ordered In0.5Ga0.5AlO3 (space group R3, #146), -1.2% (0001) biaxial strain by PBE+D3(BJ) => mean electron effective mass 0.31 m_e
Al3Pt (space group P2/m, #10) by DFT-PBE => mean distance from the Al site to its first shell of neighbours 3.023 Å
hcp Ru (space group P63/mmc) by DFT-PBE => lowest optical phonon at the zone centre (negative if imaginary) 193.2 cm⁻¹
ordered Cd0.5Zn0.5Se (space group P-4m2, #115) by DFT-r2SCAN (remark: without LO-TO splitting) => highest zone-center phonon frequency 196 cm-1
HfSeTe, 2D form, both in-plane lattice constants changed by +2% by DFT-r2SCAN => calculated smallest direct gap 1.118 eV
ordered Si1.5Ge0.5C (space group P3m1, #156) by PET-MAD-S 1.6 (machine-learned potential) => elastic constant C11 253.5 GPa, elastic constant C12 80.28 GPa, elastic constant C13 66.88 GPa, elastic constant C33 252.3 GPa, elastic constant C44 -34.39 GPa
NaMnS2O8 (space group P321) by PBE+U => largest spin moment on one atom 4.380 μB
ordered Sn0.5Ge0.5 (space group Pmm2, #25) by DFT-PBE => longest distance from Sn to its first shell of neighbours 2.820 Å
NbS2, 2D form, uniaxially strained in-plane by +3%, normal to a shortest lattice vector, remaining dimensions unchanged by DFT-PBE => density of states within about 0.2 eV of the Fermi level 0.924 states/eV per atom, energy relative to the unstrained cell 8.292 meV/atom, uniaxial stress, positive in tension 2.896 N/m
NiPdZr2 (space group P4/mmm, #123) by EAM (force field) (remark: doubtful: it relaxed to a cell whose proportions differ from the given one's by over 8%; without LO-TO splitting) => highest zone-center phonon frequency 220 cm-1
Co4YSrC4 (space group F222, #22), -2% (001) biaxial strain by PET-OMat-S (machine-learned potential) => volume 11.4 Å³/atom
ordered Sn0.125Si0.875 (space group Amm2, #38) by DFT-r2SCAN => lowest optical phonon at the zone centre (negative if imaginary) 67.43 cm⁻¹
NbNiSi (space group F-43m), -1.5% biaxial strain in the (111) plane by DFT-PBE => volume 15.0 Å³/atom
Li4C2PN3 (space group Amm2, #38), uniaxially strained by +2.4% along [001], zero transverse strain by DFT-PBEsol => energy relative to the unstrained cell 1.701 meV/atom, uniaxial stress, positive in tension 1.877 GPa
Ru2YP2 (space group I4/mmm, #139) by vdW-DF => lowest optical phonon at the zone centre (negative if imaginary) 93.70 cm⁻¹
TaN (space group P63/mmc, #194), with the lattice vectors of ZrN by DFT-PBEsol => mean distance to the nearest neighbour 2.273 Å, mean distance from the Ta site to its 6 nearest neighbours 2.273 Å
FeLa2NaO6 (space group R-3, #148), +2% (11-20) biaxial strain by vdW-DF-cx => net magnetic moment 0.30 μB/atom
ReWO6 (space group P4/mmm, #123), under 5 GPa by DFT-PBE => lattice constant a 3.788 Å, lattice constant c 7.579 Å, density 7.117 g/cm³, mean distance to the nearest neighbour 1.887 Å, shortest distance from W to its first shell of neighbours 1.894 Å, longest distance from W to its first shell of neighbours 1.915 Å
ordered Hg0.5Cd0.5S0.5Te0.5 (space group R3m, #160), -0.75% (10-10) biaxial strain by DFT-PBEsol => lattice constant a 4.378 Å, lattice constant c 21.30 Å, density 6.713 g/cm³, mean distance to the nearest neighbour 2.606 Å, shortest distance from Te to its first shell of neighbours 2.754 Å, longest distance from Te to its first shell of neighbours 2.802 Å
normal spinel Ga2MnO4, -1.5% [110] uniaxial strain by MACE-MPA-0+D3(BJ) (machine-learned potential) => energy relative to the unstrained cell 1.262 meV/atom, uniaxial stress, positive in tension -2.438 GPa
Pt3PbS4 (space group Pmmm, #47) by DFT-r2SCAN (remark: doubtful: it includes the strain energy of another functional's geometry) => formation energy -0.40 eV/atom
Co4B3 (space group C2/c, #15), -0.5% [001] uniaxial strain by PET-OMat-S (machine-learned potential) => volume 8.3 Å³/atom
Hf3Si3N8 (space group P-6) by DFT-PBEsol => volume 13.4 Å³/atom
NiSr2P2O8 (space group C2/m, #12) by DFT-r2SCAN => net magnetic moment 0.00 μB/atom
cubic SnSrO3 (space group Pm-3m, #221) by DFT-PBEsol (remark: doubtful: two programs disagree under PBEsol) => calculated band gap 1.30 eV; vs experimental value: SnSrO3 (Pnma): band gap 3.9 eV (powder, 295 K, UV-Vis-NIR reflectance)
1T-HfSe2 by PBE+D3(BJ) => volume 24.2 Å³/atom
In2YN3 (space group C2/c, #15), -1.5% (001) biaxial strain by DFT-r2SCAN => lattice constant a 5.659 Å, lattice constant b 9.978 Å, lattice constant c 5.841 Å, density 7.639 g/cm³, mean distance to the nearest neighbour 2.307 Å, shortest distance from Y to its first shell of neighbours 2.351 Å
NiMg2Ba2F10 (space group C2/m, #12) by PBE+U => formation energy -3.70 eV/atom
Co8Si3Ge (space group Pm), no spin by DFT-r2SCAN (remark: doubtful: it includes the strain energy of another functional's geometry) => energy relative to the ferromagnetic start 59.97 meV per Co atom
Ni3Pt3Fe2 (space group Pmm2, #25) by DFT-PBEsol => formation energy -0.15 eV/atom
Se (space group P3121, #152), uniaxially strained by +1.5% along [0001], zero transverse strain by HSE06@PBE (remark: doubtful: the k-points may have missed a band edge, or a crossing of bands) => calculated band gap 0.90 eV; vs experimental value: unstrained Se (grey (trigonal), P3121): band gap 1.8 eV
Ni2GeSi (space group Pmc21), -3% biaxial strain in the (001) plane by DFT-PBEsol => lattice constant a 3.321 Å, lattice constant b 5.456 Å, lattice constant c 5.371 Å, density 7.444 g/cm³, mean distance to the nearest neighbour 2.289 Å, shortest distance from Ni to its first shell of neighbours 2.265 Å